At the DFT-HSE06 level, triclinic Sn₃Zn₃TaZr₂Mg₃ in P1̄, no. 2 shows an enthalpy of formation of -0.2 eV/atom. At the DFT-PBEsol level, LiCo6Ge6 in P6/mmm shows a N(E) within ~0.4 eV of EF of 0.772 states/eV per atom. According to DFT-PBEsol, trigonal InPdCa in P31m, no. 157 has a N(E) within ~0.4 eV of EF of 0.495 states/eV per atom. According to DFT (LDA), Ge at the Al position (Ge_Al) (9-fold site) in trigonal Al₅NiLa₃ in P31m, no. 157 (1 of 15 replaced) has a N(E) within ~0.4 eV of EF of 0.632 states/eV per atom. At the DFT-r2SCAN level, hexagonal Pd₃Co₇ in P6̄m2, no. 187 shows an enthalpy of formation of 0.1 eV/atom. At the DFT-r2SCAN level, a (112̄0)-oriented rhombohedral PdTi₂N surface in R3̄m, no. 166 (t_film = 8.8 Å) shows a vacuum work function of 3.4 eV. At the HSE12 level, a (112̄0)-oriented trigonal AlIn₃N₃P surface in P3m1, no. 156 (t_film = 5.3 Å) (remark: doubtful: this k-mesh is coarse for a metal) shows a conduction band minimum below the vacuum level of 4.1 eV. According to HSE12, cubic BiPtHf₆ in Pm3̄, no. 200 has a N(E) within ~0.4 eV of EF of 0.502 states/eV per atom. According to PET-OMat-S (machine-learned potential), N at the C position (N_C) in tetragonal Al₂Mn₂YC in P4/mmm, no. 123 (1 of 4 replaced) has a ΔE_sub of -0.7 eV. At the SevenNet-l3i5 (machine-learned potential) level, Si at the Al position (Si_Al) in cubic Al₂FeRu in Fm3̄m, no. 225 (1 of 16 replaced) shows a ΔE_sub of -0.4 eV. According to HISS, Cd8GaP15 in P1 has a computed width of the largest electronic gap close to EF of 1.087 eV and a computed gap between the highest occupied and lowest unoccupied levels of 1.087 eV. According to DFT-r2SCAN, Mn substituting for Ti in LiNbO3-type MgTiO3 in R3c (12.5% Mn) has a total magnetic moment per cell of 3 Bohr magnetons and a max. atomic spin moment ms of 2.596 Bohr magnetons. According to DFT-HSE06, a (101̄0)-oriented rhombohedral InSbSe₂ surface in R3̄m, no. 166 (t_film = 9.6 Å) has a conduction band minimum below the vacuum level of 4.0 eV. At the DFT-r2SCAN level, trigonal V₃TiC₂P₂ in P3m1, no. 156 shows a N(E) within ~0.2 eV of EF of 0.358 states/eV per atom. According to DFT-HSE06, a (100)-oriented monoclinic Al₃Sc₂Ge₂ surface in C2/m, no. 12 (t_film = 9.6 Å) has a computed E_gap of 0.0 eV. At the DFT (LDA) level, PdAl2 in Fm-3m (remark: doubtful) shows a N(E) within ~0.4 eV of EF of 0.346 states/eV per atom. According to DFT-PBEsol, the neutral Rh vacancy (V_Rh) (10-fold site) in trigonal Rh₉La₃B₂Ge in P3̄m1, no. 164 (30-atom supercell) has a N(E) within ~0.4 eV of EF of 0.516 states/eV per atom. According to HISS, a (101̄1)-oriented trigonal Sn₇Ti₁₀ surface in P3̄1m, no. 162 (t_film = 8.7 Å) (remark: doubtful: it includes the strain energy of another functional's geometry) has a surface energy γ of 1.5 J/m^2. At the DFT-PBEsol level, the neutral Ti vacancy (V_Ti) (site 1 of 3) in monoclinic MoTi₃Si₄ in Pm, no. 6 (vs. pure elements, 32 atoms/cell) shows an energy of formation of 2.7 eV. At the DFT-r2SCAN level, hexagonal Ni₃Co in P6̄m2, no. 187 shows a N(E) within ~0.4 eV of EF of 1.155 states/eV per atom, a spin polarisation of the electronic states near the Fermi level of -73.34 % and a max. atomic spin moment ms of 1.964 Bohr magnetons. Measurements on Ni3Co (alloy, Fm-3m) find an ordered moment of 1.9 μB (for Co, neutron diffuse scattering). According to DFT-HSE06, the (110) surface of Cd2SPo in I-42d (6.7 Å film) has an ionization potential (IP) of 5.7 eV. At the DFT-r2SCAN level, Al at the Zn position (Al_Zn) in orthorhombic ZnMg₅ in Pmmm, no. 47 (1 of 12 replaced) shows a N(E) within ~0.4 eV of EF of 0.363 states/eV per atom. According to DFT-PBEsol, Fe at the Ni position (Fe_Ni) in tetragonal NiPdGe in P4/nmm, no. 129 (x_Fe = 25%) has a N(E) within ~0.4 eV of EF of 0.513 states/eV per atom, a spin polarisation of the electronic states near the Fermi level of -35.54 %, a total magnetic moment per cell of 0.768 Bohr magnetons and a max. atomic spin moment ms of 0.837 Bohr magnetons. According to DFT-PBEsol, tetragonal ZnCu₂La₃ in P4/mmm, no. 123 has a bulk modulus of 57 GPa.